Computed values

AlGa3P4 (P3m1) by DFT-LDA => volume 20.1 Å3/atom
AlNbO4 (F-43m, #216), under 8 GPa pressure by r2SCAN+D3(BJ)-ATM => volume 21.9 Å3/atom
Al3Cu4Ga (P4/mmm, #123) by MACE-MPA-0 (machine-learned potential) => volume 13.5 Å3/atom
CsLiMgS2 (I-4m2, #119) by r2SCAN meta-GGA => volume 24.9 Å3/atom
SiO2 (P6322), +1.6% uniaxial strain along [0001] by PET-OMAD-S (machine-learned potential) => volume 16.0 Å3/atom [expt.: unstrained SiO2 (P3121): volume 12.56 Å³/atom (diffraction)]
CdCsF6Li (P312, #149) by MS0 => volume 18.3 Å3/atom
AuBiCa2 (Fm-3m, #225), -2.25% biaxial strain parallel to (001) by DFT-LDA => volume 24.4 Å3/atom
Al2AsIn2N3 (Pm, #6), -3% biaxial strain parallel to (001) by BLYP => volume 16.3 Å3/atom